* MgPt₄Cu₃ (Pmma): r²SCAN energy of formation -0.34 eV per atom
* Ti₆Ge₂Sb (P6̄2m): r²SCAN energy of formation -0.56 eV per atom
* Ag₂Nb₄O₁₁ (R3c): r²SCAN energy of formation -2.42 eV per atom
* WRhPt2 (Pmmn): r²SCAN energy of formation -0.30 eV per atom
* Ra3Mn2S6 (I4/mmm): r²SCAN+rVV10 energy of formation -1.70 eV per atom
* Sc2Ru3Si4 (C2/c): r²SCAN energy of formation -0.93 eV per atom
* Nb₂Mn₃Ge (R3̄m): r²SCAN energy of formation -0.22 eV per atom
* C18H34N4O10U (P-1): r²SCAN+rVV10 energy of formation -0.43 eV per atom
* Rb3Nb2S11 (P21/c): r²SCAN+rVV10 energy of formation -1.01 eV per atom
* K₂C₂O₄·H₂O (C2/c): r²SCAN energy of formation -1.51 eV per atom [lab value: formation enthalpy -1646 kJ/mol for K2C2H2O5 (powder, 298.15 K, solution calorimetry)]
* SrPt₂AlGe (P4/nmm): r²SCAN energy of formation -0.96 eV per atom
* LaNiSi (P213): r²SCAN energy of formation -0.76 eV per atom
* ordered Sr₀.₅Ca₀.₅ (P4/nmm): r²SCAN energy of formation 0.01 eV per atom
* Sc2PtGa (P4/mmm): r²SCAN energy of formation -0.99 eV per atom
* Y₆TeSe₅ (C2/m): r²SCAN+rVV10 energy of formation -1.95 eV per atom
* Y₂Ni₁₇ (R3̄m): r²SCAN energy of formation -0.17 eV per atom
* BaSr7Nb8O24 (Pm-3m): r²SCAN energy of formation -3.10 eV per atom
* TiGaAl₄ (Cmc2₁): r²SCAN energy of formation -0.18 eV per atom
* AlZr₄N₂S (P6̄m2): r²SCAN energy of formation -1.50 eV per atom
* Rb₃Pb₂Br₅Cl₂ (I4/mmm): r²SCAN+rVV10 energy of formation -1.56 eV per atom
* Co₂FeF₆ (C2/m): r²SCAN+U energy of formation -2.39 eV per atom
* SrInN (P4/nmm): r²SCAN energy of formation -0.61 eV per atom
* Y₇Ni₃ (P6₃mc): r²SCAN energy of formation -0.21 eV per atom
* Rh₅Pt₄Ga₄ (I4/m): r²SCAN energy of formation -0.47 eV per atom
* Ta₃GaSi (Cmmm): r²SCAN energy of formation -0.52 eV per atom
* Ni2CoSi (P4/mmm): r²SCAN energy of formation -0.33 eV per atom
* YAg₄Al₂ (I4/mmm): r²SCAN energy of formation -0.25 eV per atom
* Mg₃Pt₄Sn (I4/mmm): r²SCAN energy of formation -0.79 eV per atom
* LaIrGeN (P4/nmm): r²SCAN energy of formation -1.03 eV per atom
* NiCu₆Au₅ (Cmmm): r²SCAN energy of formation -0.03 eV per atom
* Hf8CoAu2 (C2/m): r²SCAN energy of formation -0.26 eV per atom
* Rh₂PdSn₂ (P4/mbm): r²SCAN energy of formation -0.38 eV per atom